## TmAgSe2 (P-3m1), carriers: holes
PBEsol, with the gap widened to HSE06's results
remark: 4f levels left out
electronic permittivity with the gap widened to HSE06's: 8.9
static permittivity with the gap widened to HSE06's: 43.3

## B4 C1 Ti3 (R-3m), spin-orbit: if heavy
r²SCAN results
resistivity at 300 K of a square wire 8 nm wide in r2SCAN, with any correction for spin-orbit coupling: 33.9 μΩ cm

## K1 La3 Lu2 O12 Ti2 (Pn-3)
PBE0 results
calculated band gap: 5.49 eV

## KTlGa2Te3 (C2/m)
Boltzmann equation in r2SCAN+rVV10 results
share of the lattice thermal conductivity that is tunnelling between modes at 300 K by the Boltzmann equation in r2SCAN: 23.36 %
ratio of the best direction's lattice thermal conductivity to the worst's at 300 K by the Boltzmann equation in r2SCAN: 1.58
lattice thermal conductivity in its worst direction at 300 K by the Boltzmann equation in r2SCAN: 0.46 W/(m K)
mean width of the phonons, as a share of their frequency, at 300 K by the Boltzmann equation in r2SCAN: 4.77 %
mean lattice thermal conductivity in r2SCAN with dispersion forces at 300 K: 0.60 W/(m K)

## chalcopyrite BeSiN2 (I-42d), temperature: 300
r²SCAN results
lattice thermal conductivity along c at 300 K by the Boltzmann equation in r2SCAN: 204.78 W/(m K)

## pyrochlore Nd2Sn2O7
HSE results
remark: 4f levels left out
calculated least direct gap: 4.44 eV
calculated band gap with spin-orbit coupling: 4.43 eV
observed: band gap 3.5 eV (pyrochlore)

## ScPt2In intermetallic (Fm-3m)
r²SCAN results
density: 13.01 g/cm³
energy above competing phases: 12 meV/atom
cohesive energy: 5.46 eV/atom
states at Fermi level: 0.43 per eV per atom

## AgPb2Cu2(AsO4)3 (I41/a)
r²SCAN results
density: 6.82 g/cm³
energy above competing phases: 62 meV/atom
cohesive energy: 4.09 eV/atom

## Nb2O5 (niobium oxide) (C2)
r²SCAN results
density: 5.55 g/cm³
energy above competing phases: 354 meV/atom
cohesive energy: 6.40 eV/atom
observed: Nb2O5 (phase not stated): density 4.47 g/cm³ (given as specific gravity), cohesive energy 6.79 eV per atom

## ZnSnTe2 (zinc tin telluride) (R3m), temperature: 300
Boltzmann equation in r2SCAN+rVV10 results
mean lattice thermal conductivity at 300 K by the Boltzmann equation in r2SCAN: 2.13 W/(m K)
lattice thermal conductivity in its worst direction at 300 K by the Boltzmann equation in r2SCAN: 1.46 W/(m K)
ratio of the best direction's lattice thermal conductivity to the worst's at 300 K by the Boltzmann equation in r2SCAN: 1.69
mean width of the phonons, as a share of their frequency, at 300 K by the Boltzmann equation in r2SCAN: 1.89 %
share of the lattice thermal conductivity that is tunnelling between modes at 300 K by the Boltzmann equation in r2SCAN: 2.05 %

## ScC (C2/c)
GGA-PBEsol results
bulk modulus: 145 GPa

## CaHg3BrF (P4/nmm)
r²SCAN results
formation energy: -1.63 eV per atom

## TiW3 intermetallic (Fm-3m)
r²SCAN results
volume: 15.8 Å³ per atom

## Ca3As2O6 (R-3), (10-11) surface
r²SCAN results
surface energy: 0.37 J/m²

## Al3VO6 (R3), temperature: 300, grain: 20
r2SCAN+U results
remark: without scattering by spins
lattice thermal conductivity in its best direction at 300 K by the Boltzmann equation in r2SCAN+U: 17.23 W/(m K)
mean lattice thermal conductivity with one isotope of each element at 300 K by the Boltzmann equation in r2SCAN+U: 17.18 W/(m K)
lattice thermal conductivity along a at 300 K by the Boltzmann equation in r2SCAN+U: 17.23 W/(m K)
lattice thermal conductivity along b at 300 K by the Boltzmann equation in r2SCAN+U: 17.23 W/(m K)
lattice thermal conductivity along c at 300 K by the Boltzmann equation in r2SCAN+U: 17.05 W/(m K)

## joséite-B (Bi4Te2S)
optB86b-vdW results
net magnetic moment: 0.00 μB per atom

## MoP (P-6m2)
r²SCAN results
net magnetic moment: 0.00 μB per atom

## TlErSe2 (thallium erbium selenide) (R-3m)
PBEsol, with the gap widened to HSE06's results
remark: 4f levels left out
electronic permittivity with the gap widened to HSE06's: 7.6
static permittivity with the gap widened to HSE06's: 25.4

## YAlGe (Cmcm)
r²SCAN results
density: 5.15 g/cm³
energy above competing phases: -28 meV/atom
cohesive energy: 4.59 eV/atom
states at Fermi level: 0.26 per eV per atom

## C1 Hf2 O2 (P-3m1), carriers: both
PBEsol, with HSE06's band energies results
electron mobility from full matrix elements, along the best axis: 340 cm²/(V s)
electron mobility in the basal plane, where the crystal is tetragonal, trigonal or hexagonal: 340 cm²/(V s)
electron mobility along c, where the crystal is tetragonal, trigonal or hexagonal: 280 cm²/(V s)
weighted electron mobility, the mobility times the density-of-states mass to the power 3/2: 260 cm²/(V s)
momentum relaxation time of electrons: 66 fs
size of the Seebeck coefficient with 10¹⁸ electrons per cm³, by that model: 420 μV/K

## B1 Cd1 Cu1 S3 (Cc)
a fit to the RPA's screening (on r2SCAN's bands) results
inverse range of the screening: 1.29 Å⁻¹

## zircon-type ZrSiO4
r2SCAN, from the elastic constants results
longitudinal sound speed of a polycrystal: 8.92 km/s
shear sound speed of a polycrystal: 4.79 km/s
Debye temperature from the elastic constants: 708 K
observed: longitudinal speed of sound 8.935 km/s (zircon, single crystal, 298 K, Hill average from single-crystal elastic constants, ultrasonic pulse), transverse speed of sound 4.828 km/s (zircon, single crystal, 298 K, Hill average from single-crystal elastic constants, ultrasonic pulse), Debye temperature 718 K (single crystal, from elastic constants, mean sound speed from measured single-crystal elastic constants)

## Mg7Be5Si6O24 (P1)
r²SCAN results
net magnetic moment: 0.00 μB per atom

## V2B (vanadium boride) (P42/mnm)
r²SCAN results
volume: 11.9 Å³ per atom

## MgNb2O4 (magnesium niobium oxide) (Pnnm), temperature: 300
r²SCAN results
lattice thermal conductivity in its best direction at 300 K by the Boltzmann equation in r2SCAN: 45.48 W/(m K)
mean lattice thermal conductivity with one isotope of each element at 300 K by the Boltzmann equation in r2SCAN: 30.19 W/(m K)
share of the heat-carrying phonons' scattering that is by four-phonon collisions at 300 K by the Boltzmann equation in r2SCAN: 3.1 %
free path beyond which half of the heat is carried at 300 K by the Boltzmann equation in r2SCAN: 40.8 nm
lattice thermal conductivity along a at 300 K by the Boltzmann equation in r2SCAN: 33.23 W/(m K)
lattice thermal conductivity along b at 300 K by the Boltzmann equation in r2SCAN: 10.26 W/(m K)

## DyScS3 (dysprosium scandium sulfide) (Pnma)
r2SCANh results
remark: 4f levels left out
calculated least direct gap: 2.90 eV
calculated band gap with spin-orbit coupling: 2.72 eV

## CaNb2O4 (calcium niobium oxide) (Pbcm)
r2SCAN with independent particles and HSE06's gap, at 589 nm results
birefringence at 589 nm, if that lies below the direct gap: 1.289
refractive index at 589 nm, if that lies below the direct gap: 3.10

## P4 Pd1 Si3 (Pmn21)
r²SCAN results
formation energy: -0.25 eV per atom

## Sm2Zr3O9 (samarium zirconium oxide) (C2)
r2SCAN, of the electrons alone, at long wavelengths results
birefringence: 0.041
refractive index: 2.132

## ZrN (zirconium nitride) (P63/mmc)
r²SCAN results
product of λ and the phonons' mean square energy in r2SCAN: 288 meV²
logarithmic mean energy of the phonons that couple in r2SCAN: 35.3 meV
depairing current density without defects: 0.00 MA/cm²

## Rh2 Se3 Si3 (R-3)
r2SCAN+rVV10 results
formation energy: -0.60 eV per atom

## brannerite-type CdV2O6 (C2/m)
DD-RSH-CAM with spin-orbit coupling results
calculated excess of the least direct gap over the band gap by DD-RSH-CAM: 0.06 eV